Computed values

Compound & Symmetry & Case & Method & Remark & Result & experiment \\
\hline
MgBeSn$_2$P$_2$As$_2$ & P1 & - & hybrid DFT (HSE06) & - & highest zone-centre vibration of the computed cell 531.9 cm⁻¹; energy of mixing from BeSnPAs and MgSnPAs in the Cc structure 26.38 meV/atom & - \\
palladium aluminum telluride (PdAlTe$_4$) & C2/m & - & DFT (r2SCAN) & without LO-TO splitting & highest zone-center phonon 275 cm⁻¹ & - \\
hcp Ni & - & +4.5% shear, axes [1$\bar{1}$00] and [11$\bar{2}$0] & ADP (force field) & - & energy relative to the unstrained cell 5.285 meV/atom; shear stress 3.422 GPa & - \\
lithium yttrium iodide (LiYI$_4$) & P2/m & - & optB88-vdW & - & volume 37.6 Å³ per atom & - \\
sodium strontium indium bromide (NaSr$_2$InBr$_6$) & R3 & - & DFT (r2SCAN) & - & formation energy -2.04 eV per atom & - \\
scandium gold oxide (ScAuO$_2$) & P6$_3$/mmc & -1% equibiaxial strain in (0001) & AM05 & - & electron effective mass 0.58 electron masses & - \\
potassium vanadium oxide (K$_3$VO$_4$) & Imm2 & - & hybrid DFT (HSE06) & - & electron effective mass 0.70 electron masses & - \\
WAl2 & Cmcm & at 6 GPa & r²SCAN+rVV10+SOC & - & density of states within about 0.2 eV of the Fermi level 0.242 states/eV per atom & - \\
LiSrBi & P4/nmm & - & PET-OMat-S (machine-learned potential) & - & lowest optical phonon at the zone centre (negative if imaginary) 55.01 cm⁻¹; mean lattice thermal conductivity at 300 K 2.811 W/(m K); lattice thermal conductivity across the c axis at 300 K 3.158 W/(m K); lattice thermal conductivity along the c axis at 300 K 2.117 W/(m K); mean lattice thermal conductivity at 300 K with a single isotope of each element 2.850 W/(m K) & - \\
Hf-Au-Li compound Hf$_2$Au$_3$Li & P4mm & - & MACE-MPA-0 (machine-learned potential) & - & lowest optical phonon at the zone centre (negative if imaginary) 54.08 cm⁻¹ & - \\
Pt$_2$P$_3$N & P2$_1$ & uniaxially strained by -4.5% along [010] & DFT (LDA) & - & theoretical band gap 0.19 eV & - \\
ordered Rb$_{1.5}$K$_{0.5}$Po & P$\bar{4}$m2 & - & DFT-PBEsol & - & bulk modulus 12 GPa & - \\
magnesium tin mercury telluride (MgSn$_2$HgTe$_4$) & P2/m & - & DFT-PBEsol & without LO-TO splitting & highest zone-center phonon 191 cm⁻¹ & - \\
BaSrBiTaO$_6$ & Cm & - & MACE-MPA-0 (machine-learned potential) & doubtful: the cell and its end members may not have kept one structure & energy of mixing from Ba2BiTaO6 and Sr2BiTaO6 in the C2/m structure 6.223 meV/atom & - \\
Ta-Nb-Mo compound TaNbMo & Imma & - & SevenNet-0 (machine-learned potential) & - & bulk modulus 198 GPa & TaNbMo (bcc, Im-3m): bulk modulus 174 GPa (polycrystal, as laser-clad deposit, some gas porosity) \\
Ti2MoCu & P4/mmm & - & EAM (force field) & doubtful: it relaxed to a cell whose proportions differ from the given one's by over 8% & elastic constant C44 83.70 GPa; Poisson's ratio (Hill average) 0.308; longitudinal speed of sound in a polycrystal 5.635 km/s; transverse speed of sound in a polycrystal 2.968 km/s; elastic Debye temperature 394.1 K & - \\
Li$_3$ClI$_2$ & Imm2 & - & DFT (r2SCAN) & - & mean electronic relative permittivity 2.899; long-wavelength refractive index (mean over directions) 1.702 & - \\
cadmium tin zinc telluride (CdSnZn$_2$Te$_4$) & I$\bar{4}$ & - & PET-OMat-S (machine-learned potential) & - & lowest optical phonon at the zone centre (negative if imaginary) 42.15 cm⁻¹ & - \\
zinc hafnium oxide (ZnHfO$_3$) & R3c & uniaxially strained by +1.5% along [1$\bar{1}$00] & CHGNet 0.3.0 (machine-learned potential) & - & volume 11.8 Å³ per atom & - \\
LaCuOS & Cmme & - & hybrid DFT (HSE06) & - & volume 18.4 Å³ per atom & LaCuOS (P4/nmm): volume 17.00 Å³/atom (diffraction) \\
gallium vanadium oxide (GaVO$_4$) & P2/c & with the lattice vectors of GaTaO$_4$ & MACE-MPA-0 (machine-learned potential) & without LO-TO splitting & highest zone-center phonon 701 cm⁻¹ & - \\
Gd3CuO6 & P-1 & - & DFT (r2SCAN) & - & volume 13.4 Å³ per atom & - \\
orthorhombic Cu$_2$GeSe$_3$ & - & +0.5% equibiaxial strain in (001) & DFT (r2SCAN) & without LO-TO splitting & highest zone-center phonon 267 cm⁻¹ & - \\
B$_2$PSb & R3m & +1.5% equibiaxial strain in (11$\bar{2}$0) & DFT (r2SCAN) & - & theoretical smallest direct gap 1.503 eV & - \\